{"compound": "WSSe", "space_group": "P-6m2, #187", "method": "SCAN", "me* [m₀]": 0.41}
{"compound": "Ge2Bi2Te5", "space_group": "Cm, #8", "method": "PET-OMat-S (machine-learned potential)", "cell volume per atom [Å³/atom]": 34.2}
{"compound": "Li2Fe3TeO8", "space_group": "P63mc", "method": "GGA-PBE", "net magnetic moment μ [μB per atom]": 0.94}
{"compound": "Al2NP", "space_group": "R3m, #160", "system": "-1% biaxial strain in the (0001) plane", "method": "PBE+D3(BJ)", "cell volume per atom [Å³/atom]": 14.6}
{"compound": "double perovskite Ba2FeMoO6", "system": "at 4.5 GPa", "observed": "Ba2FeMoO6 (Fm-3m) at ambient pressure: volume = 13.13 Å³/atom (diffraction)", "method": "MACE-MPA-0 (machine-learned potential)", "cell volume per atom [Å³/atom]": 13.4}
{"compound": "GaHfAs2F", "space_group": "P-6m2, #187", "method": "r2SCAN+rVV10", "density of states within about 0.2 eV of the Fermi energy [states/eV per atom]": 0.073}
{"compound": "Mn2CuAuIn8", "space_group": "P422", "method": "GGA-PBE", "density of states within about 0.4 eV of the Fermi energy [states/eV per atom]": 0.531, "spin polarization near the Fermi level [%]": 1.68, "largest local magnetic moment (spin contribution) [μB]": 3.239}
{"compound": "Bi4Te2Se", "space_group": "R-3m, #166", "system": "+1.6% uniaxial strain along [1-100]", "method": "PBE+D3(BJ)", "a-axis lattice constant [Å]": 4.436, "c [Å]": 40.60, "density [g/cm³]": 8.512, "mean distance to the closest neighbouring atom [Å]": 3.068, "distance from bismuth to the closest atom in its first coordination shell [Å]": 3.049, "first-shell Bi bond distance (max.) [Å]": 3.104}